formula & space group & case & theory & remark & result & lab value \\
\hline
NaAgF6 & R-3 & - & evGW@r2SCAN & - & computed band gap 6.78 eV & - \\
CMo₂ & P-3m1, No. 164 & biaxial ε∥ = +1.5%, (10-10) plane & AM05 & - & lowest optical phonon at the zone centre (negative if imaginary) 189.6 cm⁻¹ & - \\
Zr5Co & P4/mmm & +1.5% shear strain between [100] and [001] & PET-OMat-S (machine-learned potential) & - & energy relative to the unstrained cell 0.452 meV/atom; shear stress 0.465 GPa & - \\
strontium tin oxide (SrSnO₃) & Cmcm, No. 63 & uniaxial strain ε = +0.8% along [100] & r2SCAN & - & volume 13.3 Å³ per atom & unstrained SrSnO3 (Pnma): volume 13.13 Å³/atom (diffraction) \\
intermetallic Ru₅Ni & P-6m2, No. 187 & - & PBEsol & - & density of states within about 0.2 eV of the Fermi level 0.960 states/eV per atom & - \\
intermetallic SrCaAl & P4/nmm, No. 129 & - & r2SCAN & - & density 2.381 g/cm³; mean distance to the nearest neighbour 3.326 Å; lattice constant a 4.967 Å; lattice constant c 8.747 Å; mean distance from the Al site to its 9 nearest neighbours 3.464 Å & - \\
ordered WS₁.₂₅Se₀.₇₅ & P3m1, No. 156 & at a pressure of 0.5 GPa & CHGNet 0.3.0+D3(BJ) (machine-learned potential) & - & lowest optical phonon at the zone centre (negative if imaginary) 12.47 cm⁻¹ & - \\
lanthanum aluminum telluride LaAlTe₂ & Pm, No. 6 & uniaxial strain ε = -3.6% along [001] & GW (G₀W₀@r2SCAN) & - & computed band gap 0.71 eV & - \\
AgNCO & P2₁/m, No. 11 & - & rVV10 & - & formation energy -0.33 eV per atom & formation enthalpy -95.4 kJ/mol \\
Pt2AlGa & P4/mmm & - & r2SCAN & doubtful: the cell and its end members may not have kept one structure & energy of mixing from PtAl and PtGa in the Pm-3m structure 10.55 meV/atom & - \\
Sn₆STe₅ & P-3m1, No. 164 & at a pressure of 1 GPa & PBEsol & - & volume 29.1 Å³ per atom & - \\
Nb2SiC & P63/mmc & - & PBEsol & - & density of states within about 0.2 eV of the Fermi level 0.359 states/eV per atom; shear modulus (Hill average) 116.8 GPa; Young's modulus (Hill average) 297.9 GPa; elastic constant C11 322.1 GPa; elastic constant C12 141.7 GPa; elastic constant C13 183.5 GPa & - \\
CdPb₄SSe₄ & I-4m2, No. 119 & - & PET-OMAD-S (machine-learned potential) & - & lowest optical phonon at the zone centre (negative if imaginary) -35.51 cm⁻¹ & - \\
Pd2B & C2/m & - & HSE06 & - & formation energy -0.28 eV per atom & - \\
Si₅C & Imm2, No. 44 & at a pressure of 1.5 GPa & PBEsol & doubtful & phonon-limited resistivity at 300 K 64.6 μΩ cm & - \\
W3TaN4 & Pm & - & AM05 & doubtful: it includes the strain energy of another functional's geometry & formation energy -0.45 eV per atom & - \\
ordered Mg₀.₅Zn₀.₅Se & I-42d, No. 122 & - & PBEsol & - & elastic Debye temperature 251.7 K & - \\
Pd7Ag & Fm-3m & - & MACE-MPA-0 (machine-learned potential) & - & lowest optical phonon at the zone centre (negative if imaginary) 89.45 cm⁻¹ & - \\
CaSn2 & P-3m1 & - & PBEsol & - & lowest optical phonon at the zone centre (negative if imaginary) 133.3 cm⁻¹ & - \\
magnesium cadmium mercury telluride MgCd₂HgTe₄ & Pm, No. 6 & at a pressure of 6 GPa & PET-OMat-S (machine-learned potential) & without LO-TO splitting & highest zone-center phonon 293 cm⁻¹ & - \\
Zr₃S₂Se₄ & R3, No. 146 & uniaxial strain ε = -2% along [0001] & PET-OMat-S+D3(BJ) (machine-learned potential) & - & energy relative to the unstrained cell 1.694 meV/atom; uniaxial stress, positive in tension -1.134 GPa & - \\
intermetallic NbAuAg & Cmme, No. 67 & - & PBEsol+DMFT & - & largest lasting moment of a d shell in the paramagnet 0.105 μB; largest instantaneous moment of a d shell 1.744 μB; mass enhancement of the quasiparticles 1.077 & - \\
Cs₂H₂FCl₃ & Fmm2, No. 42 & - & HSE06 & - & computed band gap 6.09 eV & - \\
intermetallic TaNbCuNi & P4mm, No. 99 & - & OFR2 & - & volume 14.5 Å³ per atom & - \\
VTi3C4 & I4/mmm & - & r2SCAN+SOC & - & volume 9.8 Å³ per atom & - \\
intermetallic InZr₂Ti & P4/mmm, No. 123 & - & PET-MAD-S 1.6 (machine-learned potential) & without LO-TO splitting & highest zone-center phonon 204 cm⁻¹ & - \\
Hf₂PbGeO₈ & Cmm2, No. 35 & - & r2SCAN & - & density 8.774 g/cm³; mean distance to the nearest neighbour 1.984 Å; lattice constant a 6.733 Å; lattice constant b 6.744 Å; lattice constant c 6.375 Å; mean distance from the Pb site to its 6 nearest neighbours 2.165 Å & - \\
sodium magnesium aluminum sulfide NaMg₂AlS₄ & I-42m, No. 121 & - & PBEsol & - & shear modulus (Hill average) 13.84 GPa; Young's modulus (Hill average) 37.69 GPa; elastic constant C11 83.26 GPa; elastic constant C12 42.13 GPa; elastic constant C13 45.40 GPa & - \\
Pb3SiGe4 & R3m & - & HSE06 & - & computed band gap 0.00 eV & - \\
ordered Ga₀.₇₅Al₀.₂₅N & R3m, No. 160 & uniaxial strain ε = -1.6% along [11-20] & PET-OMat-S (machine-learned potential) & - & volume 11.4 Å³ per atom & - \\
MgCd₂STe₂ & C2, No. 5 & - & PBEsol & - & lattice constant a 7.318 Å; lattice constant b 4.439 Å; lattice constant c 9.984 Å; density 5.493 g/cm³; mean distance to the nearest neighbour 2.686 Å; mean distance from S to its 4 nearest neighbours 2.597 Å & - \\
TiSiO4 & I-4m2 & - & HSE06 & - & computed band gap 5.83 eV & - \\